As measured, unstrained Sb2S3 (Pnma) has a volume of 24.37 Å³/atom (diffraction). According to PBE+D3(BJ), antimony trisulfide (Sb2S3) (space group R-3m) (under biaxial strain of +1.2% in the (0001) plane) has a volume per atom of 23.9 A^3/atom.
According to rVV10, TaSn4S10 (space group P-3m1) (-0.8% uniaxial deformation along [1-100]) has an electronic DOS in a window of about ±0.4 eV centered on the Fermi energy of 0.172 states/eV per atom, an E_strain of 0.501 meV/atom and a tension-positive uniaxial stress of -0.898 GPa.
In experiments on MgZnO2 (alloy, P63mc), the band gap is 4.5 eV (film). According to HSE06@PBE, MgZnO2 (space group P3m1) (under biaxial strain of +2% in the (0001) plane) has a calculated Eg of 3.56 eV.
According to PBE+D3(BJ), HfMoS4 (space group Pm) (+2% biaxial strain in (001), no Poisson relaxation) has an electronic DOS in a window of about ±0.2 eV centered on the Fermi energy of 0.584 states/eV per atom, an E_strain of 9.923 meV/atom and a direction-averaged in-plane stress σip (positive for tension) of 4.253 GPa.
According to DFT (PBE), KInS2 (space group R-3m) (at the lattice parameters of KLuS2) has a mean nearest-neighbour (NN) spacing of 2.831 angstrom and an avg. NN distance at the In site (6 neighbors) of 2.704 angstrom.
In experiments on unstrained BaZr0.5Sn0.5O3 (alloy, Pm-3m), the band gap is 4.2 eV (UV-vis diffuse reflectance at room temperature). According to HSE06@PBE, Ba2ZrSnO6 (space group P4/mmm) (-1.5% biaxial strain in the (100) plane) has a calculated Eg^dir of 4.567 eV.
According to DFT (PBE), ZrAl2Sn (space group Pmm2) (-2% uniaxial strain along [100]) has a unit cell dimension a of 3.015 angstrom, a unit-cell parameter b of 5.095 angstrom, a unit-cell parameter c of 5.208 angstrom, a theoretical density of 5.477 g cm⁻³, a first-shell Al bond distance (max.) of 3.108 angstrom and a ⟨ε⊥⟩ of 0.476 %.
According to r2SCAN meta-GGA, AgCu2Sb (space group R-3m) (at 4.5 GPa) has a unit cell dimension a of 4.477 angstrom, a unit-cell parameter c of 21.95 angstrom, a theoretical density of 9.324 g cm⁻³, a mean nearest-neighbour (NN) spacing of 2.621 angstrom and an avg. NN distance at the Sb site (14 neighbors) of 2.944 angstrom.